compound; symmetry; system; functional; remark; result; lab value
Ba4VN4; P-1; -; a learned potential, on slabs that it relaxed and DFT didn't; -; "Wulff-averaged surface energy from slabs optimized by a machine learning interatomic potential without DFT relaxation 0.59 J/m^2; surface area share of the dominant form in the equilibrium morphology (slabs relaxed by ML potential, not DFT) 23 %; flatness of the equilibrium crystal shape from slabs relaxed with a machine-learning potential rather than DFT 1.32; equilibrium morphology elongation (slabs optimised with an ML potential, not with DFT) 1.188; Wulff shape sphericity (MLIP-relaxed slabs, no DFT relaxation) 0.91"; -
RaSr3Ti4O12; Im-3m, No. 229; -; HSE06; -; calculated band gap with SOC 3.29 eV; -
Sm5Tl4; P6_3/mcm, No. 193; -; r2SCAN; -; bulk elastic modulus 55 GPa; -
Zr3Al3C5; P63/mmc; (0001) surface; the study of adsorption in BEEF-vdW (on RPBE's structures); -; standard deviation σ_BEEF of the binding energy of adsorbed CO 0.23 eV; -
SnIrSe; P2_1/c, No. 14; -; r2SCAN+rVV10; -; enthalpy of formation -0.41 eV atom⁻¹; -
La2Ti2O7; Cmc21; (010) surface; r2SCAN+rVV10; -; surface energy γ 0.86 J/m^2; -
LaPm2Si4; Immm, No. 71; (110) face; r2SCAN; -; surface energy γ 1.04 J/m^2; -
Zr10C9; C2/c, No. 15; -; r2SCAN; -; bulk elastic modulus 207 GPa; -
TaTe4; P4/ncc, No. 130; C in an interstitial position; r2SCAN+rVV10; -; "relaxation volume Ω_rel of an interstitial carbon atom 8.2 Å^3; change in total magnetic moment of the cell on adding one C atom 0.00 μB"; -
CaZnTi2O6; R3, No. 146; neutral O vacancy, O-rich; r2SCAN; -; energy of formation 5.47 eV; -
Ti3Co4Ga; P4/mmm; -; r2SCAN; 74% if the elements aren't told apart; area fraction of the dominant facet family in the Wulff shape 46.5 %; -
LaLuO3; Pnma; site: Lu; an estimate of Ce³⁺'s light (r2SCAN+U ΔSCF and a learned potential's force constants); -; "Ce(III) luminescence Stokes shift (est.) 0.34 eV; est. emission FWHM per band (Ce³⁺ doublet, 300 K) 246 meV"; -
Mn5Ga; C2/m, No. 12; -; r2SCAN; -; magnetic moment 0.00 μ_B/atom; -
Zr4PdCd; P4/mmm; (103) surface; r2SCAN; -; surface energy γ 1.55 J/m^2; -
Zr3O2; R-3c, No. 167; -; r2SCAN; -; surface energy for the energetically favored orientation and termination 1.66 J/m^2; -
Co3Te8; R-3; (10-10) surface; RPBE; on (10−10), next to Co; "RPBE activation energy for H2 dissociation from the gas phase 0.763 eV; ETS for H2 dissociation in RPBE 0.76 eV; RPBE energy of H2 fragments coadsorbed on neighboring sites 0.73 eV"; -
AlGe2Bi; I-42d, No. 122; -; r2SCAN+rVV10; -; "degree of elongation of the equilibrium particle shape 1; Wulff shape flatness 1.02; area fraction of the dominant facet family in the Wulff shape 39 %; mean surface energy of the equilibrium morphology 0.758 J/m^2; E_form (5 nm NP) 0.296 eV atom⁻¹; sphericity (Wulff construction) 0.95"; -
Sc2Ge; Pnma, No. 62; (101) face; r2SCAN; on (101), with the saddle 0.56 eV below the gas; Ea(NH3(g) dissociative adsorption, r2SCAN) 0.00 eV; -
ZrAuAl2; P4/mmm; (110) surface; r2SCAN; -; workfunction 3.85 eV; -
Ta2Nb2C3; C2/m; (101) surface; r2SCAN; -; surface energy γ 2.24 J/m^2; -
La2Ni4Ge3As; P4mm, No. 99; (112) face, no spin; r2SCAN; -; surface energy γ 1.24 J/m^2; -
Ti2ZnAl; P4/mmm, No. 123; -; r2SCAN; -; "shear modulus 74 GPa; Young's modulus E 182 GPa"; -
ordered In1.75Ga0.1875Al0.0625O3; P-1, No. 2; (111) face; r2SCAN; -; surface energy γ 1.00 J/m^2; -
Ti5O2; C2/c; interstitial He; r2SCAN; -; "single-atom helium binding energy in the host -2.87 eV; relaxation volume Ω_rel of an interstitial helium atom 4.7 Å^3; change in total magnetic moment of the cell on adding one He atom 0.00 μB"; -
CoIn4; P4/mmm, No. 123; (110) face, no spin; r2SCAN; -; surface energy γ 0.88 J/m^2; -
Sr3Ag4Sn4; Immm, No. 71; -; r2SCAN+rVV10; -; mean atomic volume 25.8 Å³ per atom; -
B1 CaS; -; -; r2SCAN+rVV10; -; "shear modulus 44 GPa; Young's modulus E 108 GPa"; -
Ca3Cu2Pb2As4; P-3m1; (0001) surface; RPBE; on (0001), next to As, Ca and Pb; RPBE energy of O2 fragments coadsorbed on neighboring sites -3.65 eV; -
IrSbS; Pca2_1, No. 29; -; r2SCAN; -; mean atomic volume 18.7 Å³ per atom; volume = 18.23 Å³/atom (diffraction)
PbZrO4; P2/c; -; r2SCAN+rVV10; -; "crystal density 7.70 g/cm^3; decomposition energy (negative if stable) 39 meV per atom; cohesive energy per atom 5.76 eV atom⁻¹"; -
Ag2ZrTe3; C2/m, No. 12; -; the study of doping limits (r2SCAN+rVV10, against HSE06's band edges); -; "n-type doping limit below the CBM 0.29 eV; p-type doping limit above the VBM 0.14 eV"; -
SrIr; Cmcm, No. 63; -; RPA on RPBE's orbitals, for r2SCAN+rVV10's lowest face; -; surface energy in the random phase approximation 0.64 J/m^2; -